chromium(III) oxide chloride (CrOCl) in Pmmn by MS2 -> spin moment of Cr 2.37 μB
chromium gallium carbide (Cr2GaC) in P63/mmc by BLYP -> spin moment of Cr 0.81 μB
CrF2 in P21/c by rev-vdW-DF2 -> spin moment of Cr 3.00 μB [measured: ordered moment = 4 μB (distorted rutile, for Cr)]
chromous sulfide (CrS) in C2/c by SCAN -> spin moment of Cr 3.29 μB [measured: ordered moment = 3.4 μB (monoclinic, for Cr, neutron diffraction)]
1T-chromium ditelluride in P-3m1 by PBE0 -> spin moment of Cr 3.26 μB
chromium tetraphosphide (CrP4) in C2/c by PBE+D3 -> spin moment of Cr 0.00 μB
pseudo-hollandite TlCr5Se8, at the r2SCAN geometry by r²SCAN with its own U and V -> spin moment of Cr 3.35 μB
C15 ZrCr2 in Fd-3m by PBE0 -> spin moment of Cr 3.42 μB
rhombohedral chromic bromide by SCAN -> spin moment of Cr 2.79 μB [measured: ordered moment = 2.83 μB (rhombohedral BiI3 type, for Cr, polarized neutron diffraction)]
Cr3B4 in Immm by r²SCAN -> spin moment of Cr 1.49 μB
Sr3Cr2O8 in R-3m by HSE06+D3 -> spin moment of Cr 0.75 μB
hexagonal CrH in P63/mmc by LAK -> spin moment of Cr 2.67 μB